Computed values

Task: estimate the r²SCAN+D3(BJ)-ATM result for orthorhombic LaScO3 (uniaxial strain ∥ [010]: +2.4%).
Answer: V/N 13.4 Å^3/atom
In experiments on unstrained LaScO3 (Pnma), the volume is 13.31 Å³/atom (diffraction).

Q: What does PBEsol give for orthorhombic Cd3Se2Te [C222, No. 21]?
A: The V/N is 30.0 Å^3/atom.